First-principles data

Crystal & Symmetry & Theory & Remark & Formation energy [eV/atom] & measured \\
\hline
Al$_{3}$GaN$_{2}$P$_{2}$ & #35 & DFT-PBEsol & - & -0.62 & - \\
In$_{3}$GaP$_{3}$Sb & #25 & MACE-MPA-0 (machine-learned potential) & - & -0.20 & - \\
BaSrMg$_{2}$SeS$_{3}$ & #25 & optB88-vdW & - & -2.07 & - \\
W$_{3}$PN$_{2}$ & #155 & DFT-r2SCAN & - & 0.00 & - \\
B2 rhodium aluminide & - & r2SCAN+SOC & - & -1.16 & formation enthalpy -212.7 kJ/mol (powder, direct synthesis calorimetry) \\
TaNb$_{3}$Ni$_{2}$ & #42 & MACE-MPA-0 (machine-learned potential) & - & -0.20 & - \\
Cu$_{2}$InGaTe$_{4}$ & #121 & DFT-HSE06 & - & -0.42 & - \\
Mg$_{2}$Zn$_{3}$S$_{4}$Te & #160 & PET-OMAD-S (machine-learned potential) & - & -0.87 & - \\
Sc$_{3}$BC$_{3}$ & #123 & PET-OMAD-S (machine-learned potential) & - & -0.58 & - \\
PtRh$_{2}$Cu & #65 & RPA@r2SCAN & - & 0.00 & - \\
WCo & P4/mmm & DFT-PBEsol & - & 0.01 & - \\
CaPdPtGe$_{2}$ & #119 & BLYP & - & -0.70 & - \\
LiAl$_{3}$ & #65 & MACE-MPA-0 (machine-learned potential) & - & -0.07 & - \\
Mg$_{2}$YAs$_{2}$ & #164 & DFT-r2SCAN & - & -1.04 & - \\
germanium(IV) sulfide & #194 & MACE-MPA-0 (machine-learned potential) & doubtful: it includes the strain energy of another functional's geometry & 0.16 & GeS2 (phase not stated): formation enthalpy -125.4 kJ/mol (298 K) \\
Pb$_{2}$Sn$_{2}$S$_{3}$Se & #6 & SOGGA & - & -0.48 & - \\
full-Heusler LiIrGa$_{2}$ & - & AM05 & - & -0.50 & - \\
CdSn$_{2}$I$_{4}$Br$_{2}$ & #12 & DFT-HSE06 & doubtful: it includes the strain energy of another functional's geometry & -0.74 & - \\
zinc blende gallium antimonide & - & PET-OMat-S (machine-learned potential) & - & -0.14 & formation enthalpy -41.86 kJ/mol (298 K) \\
La2SiO5 & I41/amd & mBEEF & - & -3.42 & - \\
Ba$_{2}$AsCl & #123 & DFT-PBEsol & - & -1.67 & - \\
Mg$_{2}$Cd$_{2}$S$_{3}$Te & #160 & AM05 & - & -0.80 & - \\
lithium gallium telluride & #166 & DFT-HSE06 & - & -0.52 & - \\
Ca$_{2}$Al$_{7}$GaO$_{14}$ & #1 & SevenNet-0 (machine-learned potential) & - & -2.98 & - \\